Calculated properties

* BaB2GeO6 (R-3): MACE-MPA-0 (machine-learned potential) (remark: without LO-TO splitting) top zone-centre optical mode 1170 cm-1
* LiCuGa2Se2S2 (C2), (010) biaxial strain, ε = -2.4%: PET-OMat-S+D3(BJ) (machine-learned potential) (remark: without LO-TO splitting) top zone-centre optical mode 461 cm-1
* BeHgCdTe3 (Imm2): GAM (remark: without LO-TO splitting) top zone-centre optical mode 399 cm-1
* B19 WIr, (010) biaxial strain, ε = -0.75%: HSE06 (remark: without LO-TO splitting) top zone-centre optical mode 197 cm-1
* GaAl4P5 (I-4), +1% (110) biaxial strain, out-of-plane dimension fixed: PBEsol (remark: without LO-TO splitting) top zone-centre optical mode 426 cm-1
* zincblende CdTe, ε_[110] = +0.8%, uniaxial: PBEsol (remark: without LO-TO splitting) top zone-centre optical mode 141 cm-1; vs measured: unstrained CdTe (F-43m): highest zone-centre phonon 141 cm⁻¹ (Raman scattering)
* LiLa2NbO6 (R3): r2SCAN (remark: doubtful; without LO-TO splitting) top zone-centre optical mode 739 cm-1
* Nb3TiCN3 (P4mm): PET-OMAD-S (machine-learned potential) (remark: without LO-TO splitting) top zone-centre optical mode 630 cm-1
* BaPbI (R-3m): MACE-MPA-0+D3(BJ) (machine-learned potential) (remark: without LO-TO splitting) top zone-centre optical mode 115 cm-1
* PtCu3 (R-3m), using the PtNi3 cell parameters: PBEsol (remark: without LO-TO splitting) top zone-centre optical mode 295 cm-1
* HfZrRh6 (P4/mmm): PBEsol (remark: without LO-TO splitting) top zone-centre optical mode 217 cm-1
* AgInCl4 (I-4), external pressure of 3 GPa: PBEsol (remark: without LO-TO splitting) top zone-centre optical mode 321 cm-1
* RbCdClBr2 (P21/m): PET-OMAD-S (machine-learned potential) (remark: without LO-TO splitting) top zone-centre optical mode 251 cm-1
* SnSTe (C2/m), (100) biaxial strain, ε = -0.8%: rVV10 (remark: without LO-TO splitting) top zone-centre optical mode 260 cm-1
* Mg2Cd3Se3Te2 (R3m), uniaxial strain ∥ [0001]: -3.6%, transverse dimensions constant: HSE06 (remark: without LO-TO splitting) top zone-centre optical mode 327 cm-1
* Rb2SrOsO6 (Fm-3m), using the K2SrOsO6 cell parameters: MACE-MPA-0 (machine-learned potential) (remark: without LO-TO splitting) top zone-centre optical mode 793 cm-1
* BaS2 (Immm), (010) biaxial strain, ε = +3.6%: HSE06 (remark: without LO-TO splitting) top zone-centre optical mode 507 cm-1; vs measured: BaS2 (C2/c): highest zone-centre phonon 474 cm⁻¹ (nanostructure, Raman)
* CdSbP (C2): B3LYP (remark: without LO-TO splitting) top zone-centre optical mode 408 cm-1
* Pd8TeS (P-4), -2.4% (001) biaxial strain, out-of-plane dimension fixed: r2SCAN (remark: without LO-TO splitting) top zone-centre optical mode 300 cm-1
* BaZrS3 (R-3c): r2SCAN+D3(BJ)-ATM (remark: without LO-TO splitting) top zone-centre optical mode 440 cm-1
* Fr2PdH6 (Fm-3m), external pressure of 2 GPa: r2SCAN (remark: without LO-TO splitting) top zone-centre optical mode 1985 cm-1
* BaAg2AlS4 (I222): PET-OMAD-S (machine-learned potential) (remark: without LO-TO splitting) top zone-centre optical mode 424 cm-1
* MgRu2Al3 (P4/mmm): PET-OMAD-S (machine-learned potential) (remark: without LO-TO splitting) top zone-centre optical mode 416 cm-1
* Sc9Hf2Zr (Immm), ε_[010] = -2.25%, uniaxial: PBEsol (remark: without LO-TO splitting) top zone-centre optical mode 211 cm-1